crystal  space group  case  lab value  theory  remark  result
tetragonal PdKLiH₂  I4mm  -  -  DFT (r2SCAN)  -  atomic volume 16.3 Å³/atom
tetragonal PbHgCu₂S₄  I-42m  -  -  DFT (r2SCAN)  -  calculated E_g 0.00 eV
rhombohedral TiAs₂S₆  R3  -  -  PET-OMAD-S+D3(BJ) (machine-learned potential)  -  E_form -0.42 eV atom⁻¹
Ga5AlP4Bi2  Pmm2  -  -  r2SCAN+SOC  doubtful: the gap is so narrow that the bands may be crossed or inverted  calculated minimum direct band gap 0.048 eV
half-Heusler PtHfGe  F-43m  +2.4% biaxial strain in the (111) plane, other dimensions held  -  PET-OMAD-S (machine-learned potential)  -  E_strained − E_unstrained 23.29 meV/atom; mean in-plane stress (negative in compression) 7.751 GPa
tetragonal ZnZr₂Mg₂  I4/mmm  -  -  rMS-RPBEl  -  DOS within ~0.2 eV of E_F 0.709 states/eV per atom
trigonal SnTaZrS₆  P3m1  on the lattice of ZrTaSnSe6  -  vdW-DF-cx  -  DOS within ~0.2 eV of E_F 0.340 states/eV per atom
hexagonal Cu₃P  P6₃22  -  -  DFT (r2SCAN)  without LO-TO splitting  top zone-centre optical mode 353 cm⁻¹
tetragonal Pt₂MnTi  I4/mmm  -  -  DFT (r2SCAN)  -  net magnetization 0.99 μB/atom
hexagonal ScKO₂  P6₃/mmc  -  -  DFT (r2SCAN)  without LO-TO splitting  top zone-centre optical mode 614 cm⁻¹
LaAgAu3  Imm2  -  -  DFT (r2SCAN)  -  mean interatomic distance between silver and its 9 nearest neighbouring atoms 3.015 angstrom
KIF2  P63/mmc  -3% biaxial strain in the (10-10) plane  -  hybrid DFT (HSE06)  -  calculated E_g 3.03 eV
Cr2N  P63/mmc  -  Cr2N (P-31m): band gap = 0 eV (metallic, no gap)  revTPSS  -  calculated E_g 0.00 eV
NaLiBeS2  Ima2  -  -  DFT (r2SCAN)  -  Γ-point frequency of the computational cell's topmost phonon branch 606.2 cm⁻¹
InAl5As3Sb3  P3m1  -  -  DFT (r2SCAN)  -  calculated minimum direct band gap 0.785 eV
monoclinic ScYO₄  Cm  at 3 GPa  -  hybrid DFT (HSE06)  -  length of lattice vector a 6.651 angstrom; b 3.522 angstrom; c-axis lattice parameter 5.905 angstrom; density 4.777 g/cm³; average nearest-neighbor distance 1.901 angstrom; d_min(Y–first shell) 2.190 angstrom
monoclinic Rb₄HCl₂Br  P2/m  -  -  r2SCAN+D4  -  atomic volume 35.9 Å³/atom
monoclinic Cd₄Mg₂TeSSe₄  C2/m  -2.25% biaxial strain in the (001) plane, other dimensions held  -  LC-ωPBE  doubtful  calculated minimum direct band gap 4.835 eV
tetragonal BeTe  P4₂/mnm  at 2 GPa  -  PET-OMat-S (machine-learned potential)  -  atomic volume 23.0 Å³/atom
rhombohedral InScN₂  R-3m  -  -  DFT-PBEsol  -  calculated E_g 0.95 eV
orthorhombic Hg₂ZnAu₆Pt₃  Cmm2  -  -  PET-OMat-S (machine-learned potential)  -  E_form -0.03 eV atom⁻¹
orthorhombic TiAg₂Cs₂Te₄  C222  -  -  DFT-PBEsol  -  electron effective mass 0.72 m0
Ca3MgPAsI2  Pm  -  -  DFT-PBEsol  -  mean interatomic distance between calcium and its 3 nearest neighbouring atoms 2.865 angstrom; mean interatomic distance between magnesium and its 3 nearest neighbouring atoms 2.587 angstrom
cinnabar HgTe  -  -  HgTe (zinc blende, F-43m): highest zone-centre phonon = 116 cm⁻¹ (film, 1.5 K, resonant Raman scattering)  DFT (r2SCAN)  without LO-TO splitting  top zone-centre optical mode 177 cm⁻¹
orthorhombic Sn₃PbSe₂S₂  Cmmm  -  -  PET-OMat-S (machine-learned potential)  -  polycrystalline shear modulus in the Voigt-Reuss-Hill approximation 23.71 GPa; Young's modulus (Voigt–Reuss–Hill average) 60.92 GPa; Γ-point frequency of the computational cell's topmost phonon branch 186.6 cm⁻¹; Poisson's ratio ν_H in the Hill approximation 0.284; longitudinal acoustic velocity (polycrystalline average) 3.609 km s⁻¹; polycrystalline shear wave velocity 1.980 km s⁻¹
tetragonal Mo₄W₅  I4/mmm  -3% biaxial strain in the (100) plane, other dimensions held  -  HISS  -  DOS within ~0.2 eV of E_F 0.324 states/eV per atom; E_strained − E_unstrained 75.20 meV/atom; mean in-plane stress (negative in compression) -27.46 GPa
Cr3Cu2  I4/mmm  at 4 GPa  -  DFT (r2SCAN)  doubtful  net magnetization 0.67 μB/atom
Ba3STe2  P-3m1  -  -  PET-OMat-S (machine-learned potential)  -  elastic constant C44 24.51 GPa; Poisson's ratio ν_H in the Hill approximation 0.262; longitudinal acoustic velocity (polycrystalline average) 3.404 km s⁻¹; polycrystalline shear wave velocity 1.933 km s⁻¹; Debye temperature from elastic constants 186.1 K
hexagonal PdLaSi  P-6m2  -2.4% uniaxial strain along [1-100]  -  AM05  -  calculated E_g 0.00 eV
Cd3Zn2Se2Te3  Imm2  -  -  DFT (LDA)  -  atomic volume 28.5 Å³/atom
Zr3Pb  Cmcm  -  -  SevenNet-0 (machine-learned potential)  doubtful; without LO-TO splitting  top zone-centre optical mode 139 cm⁻¹
NaNiTiS4  Cm  at 2.5 GPa  -  MACE-MPA-0 (machine-learned potential)  -  frequency of the lowest Γ-point optical mode (negative values denote imaginary frequencies) 77.21 cm⁻¹